First-principles data

Task: estimate the DFT (PBE) result for ScFe<sub>6</sub>Ge<sub>6</sub> [No. 191] (spin polarisation off).
Answer: volume 13.4 Å³ per atom
In experiments on ScFe6Ge6 (P6/mmm), the volume is 13.66 Å³/atom (diffraction).

Task: estimate the SevenNet-l3i5+D3(BJ) (machine-learned potential) result for PbSnO<sub>2</sub> [No. 99].
Answer: volume 18.5 Å³ per atom

Q: What does DFT-LDA give for cubic lanthanum aluminate ((001) plane strained biaxially by +0.8%)?
A: The volume is 10.6 Å³ per atom.
In experiments on unstrained LaAlO3 (Pm-3m), the volume is 11.08 Å³/atom (diffraction).

Task: estimate the MACE-MPA-0 (machine-learned potential) result for In2S3 [R-3c].
Answer: volume 22.6 Å³ per atom
In the lab, it shows a volume of 21.83 Å³/atom (diffraction).

Q: What does r²SCAN+rVV10 give for AlScO3 [Pm-3m]?
A: The volume is 9.4 Å³ per atom.
In experiments on AlScO3 (Pnma), the volume is 9.30 Å³/atom (293 K, diffraction).

Task: estimate the MACE-MPA-0 (machine-learned potential) result for ScBN<sub>2</sub> [No. 123].
Answer: volume 9.2 Å³ per atom

Q: What does DFT (PBEsol) give for K<sub>3</sub>W<sub>4</sub>O<sub>12</sub> [No. 229] (under uniaxial strain of +2% in the [001] direction)?
A: The volume is 12.5 Å³ per atom.

Q: What does DFT (PBE) give for Ir<sub>4</sub>Pd<sub>4</sub>GeSi<sub>7</sub> [No. 6]?
A: The volume is 15.0 Å³ per atom.

Q: What does CHGNet 0.3.0 (machine-learned potential) give for TiBiSc2O6 [R3]?
A: The volume is 12.7 Å³ per atom.

Task: estimate the PET-OMAD-S+D3(BJ) (machine-learned potential) result for Ba2TiSnO6 [Fm-3m].
Answer: volume 13.0 Å³ per atom

Q: What does SevenNet-0 (machine-learned potential) give for calcium fluoride [No. 225]?
A: The volume is 14.0 Å³ per atom.
In experiments on CaF2 (Fm-3m), the volume is 13.59 Å³/atom (diffraction).

Task: estimate the PET-MAD-S 1.6 (machine-learned potential) result for γ-CuTi-type TiAg (under uniaxial strain of +1.5% in the [001] direction).
Answer: volume 17.3 Å³ per atom
Experimentally, unstrained TiAg (P4/mmm) has a volume of 17.17 Å³/atom (diffraction).

Q: What does PBE+D3 give for AgBiO<sub>2</sub> [No. 26] ((001) plane strained biaxially by -2%)?
A: The volume is 16.1 Å³ per atom.

Q: What does DFT (PBE) give for cubic SrTiO3 [Pm-3m] (-1.2% biaxial strain in the (110) plane)?
A: The volume is 12.0 Å³ per atom.
In the lab, unstrained SrTiO3 (Pm-3m) shows a volume of 11.85 Å³/atom (diffraction).

Task: estimate the MACE-MPA-0 (machine-learned potential) result for C5SnN8 [I-4] (at 9 GPa).
Answer: volume 9.0 Å³ per atom

Q: What does PET-MAD-S 1.6 (machine-learned potential) give for Si<sub>2</sub>CGe [No. 6] ((001) plane strained biaxially by -0.75%)?
A: The volume is 14.6 Å³ per atom.

Q: What does PET-MAD-S 1.6 (machine-learned potential) give for BST50 [No. 8] (under uniaxial strain of +0.5% in the [100] direction)?
A: The volume is 12.5 Å³ per atom.

Q: What does SevenNet-l3i5 (machine-learned potential) give for titanium nickel tin [No. 38]?
A: The volume is 17.2 Å³ per atom.
In experiments on TiNiSn (F-43m), the volume is 17.44 Å³/atom (diffraction).

Task: estimate the DFT (r2SCAN) result for scheelite-type silver pertechnetate (P = 3 GPa).
Answer: volume 12.9 Å³ per atom
In the lab, AgTcO4 (I41/a) at ambient pressure shows a volume of 13.84 Å³/atom (100 K, diffraction).

Q: What does DFT-LDA give for ZrTiN2 [P4/mmm]?
A: The volume is 10.5 Å³ per atom.

Q: What does SevenNet-l3i5 (machine-learned potential) give for HfSnO4 [P21/m]?
A: The volume is 12.0 Å³ per atom.

Task: estimate the DFT (PBEsol) result for ZrTa<sub>2</sub>C<sub>3</sub> [No. 164] (under uniaxial strain of +0.8% in the [0001] direction).
Answer: volume 11.5 Å³ per atom

Task: estimate the DFT (PBEsol) result for CaPd2Ge2 [I4/mmm] (+1.5% biaxial strain in the (001) plane).
Answer: volume 18.6 Å³ per atom

Task: estimate the PET-MAD-S 1.6 (machine-learned potential) result for ordered AlAs<sub>0.5</sub>Sb<sub>0.5</sub> [No. 156].
Answer: volume 26.2 Å³ per atom

Q: What does r²SCAN+D3(BJ) give for HfSnS<sub>2</sub>Se<sub>2</sub> [No. 156]?
A: The volume is 24.4 Å³ per atom.

Task: estimate the SevenNet-l3i5 (machine-learned potential) result for Cu<sub>5</sub>Al<sub>3</sub> [No. 187].
Answer: volume 13.7 Å³ per atom

Task: estimate the RPBE result for Cu2InAlO4 [C2/m] (+0.5% biaxial strain in the (001) plane).
Answer: volume 12.7 Å³ per atom

Task: estimate the SevenNet-l3i5 (machine-learned potential) result for cubic antiperovskite Ca<sub>3</sub>SiO.
Answer: volume 21.1 Å³ per atom
Measurements on Ca3SiO (Pnma) find a volume of 20.98 Å³/atom (diffraction).

Q: What does DFT-LDA give for ordered Sn<sub>0.1</sub>Si<sub>0.4</sub>Ge<sub>0.5</sub> [No. 82] (under uniaxial strain of -0.8% in the [001] direction)?
A: The volume is 21.6 Å³ per atom.

Task: estimate the DFT (PBEsol) result for CdCuGeSiO6 [R3].
Answer: volume 10.1 Å³ per atom

Task: estimate the optB88-vdW result for WReS<sub>4</sub> [No. 6].
Answer: volume 18.8 Å³ per atom

Q: What does MACE-MPA-0 (machine-learned potential) give for YScGaN<sub>3</sub> [No. 44]?
A: The volume is 12.1 Å³ per atom.